RbNaS [P4/nmm] by PBEsol -> volume 27.2 Å³/atom; vs measured: volume = 27.78 Å³/atom (diffraction)